CaYO<sub>4</sub> in Cm, no. 8 / MACE-MPA-0 (machine-learned potential) / average volume per atom: 14.2 Å3/atom
Rh<sub>2</sub>Co<sub>4</sub>Pt in R3m, no. 160 / PET-OMat-S (machine-learned potential) / average volume per atom: 12.8 Å3/atom
TiMnFeAl in F-43m, no. 216 / MACE-MPA-0 (machine-learned potential) / average volume per atom: 12.7 Å3/atom
ordered ZrMo<sub>0.25</sub>W<sub>0.75</sub>Si in C2/m, no. 12 / DFT-r2SCAN / average volume per atom: 17.3 Å3/atom
Zr<sub>4</sub>N<sub>5</sub> in C2/m, no. 12 / PET-MAD-S 1.6 (machine-learned potential) / average volume per atom: 13.3 Å3/atom
Ca<sub>2</sub>PdAgP<sub>2</sub> in Amm2, no. 38 / PET-OMat-S (machine-learned potential) / average volume per atom: 20.7 Å3/atom
CsTl<sub>2</sub>NbTeSe<sub>3</sub> in Cm, no. 8 / DFT-r2SCAN / average volume per atom: 36.2 Å3/atom
Mo<sub>4</sub>CrW<sub>3</sub>Mn<sub>4</sub>Al<sub>4</sub> in P-43m, no. 215 / SevenNet-0 (machine-learned potential) (remark: not the ground state) / average volume per atom: 14.3 Å3/atom
CaCuO<sub>2</sub> in Cmmm, no. 65 / DFT-r2SCAN / average volume per atom: 12.0 Å3/atom
Y<sub>8</sub>O<sub>5</sub>N in C222, no. 21 / DFT-r2SCAN / average volume per atom: 16.5 Å3/atom
Sr<sub>2</sub>PdAl in R3m, no. 160 / DFT-PBEsol / average volume per atom: 33.1 Å3/atom
CsCu<sub>5</sub>Se<sub>3</sub> in Pmma, no. 51 / DFT-r2SCAN / average volume per atom: 20.6 Å3/atom; vs experiment: volume 20.49 Å³/atom (300 K, diffraction)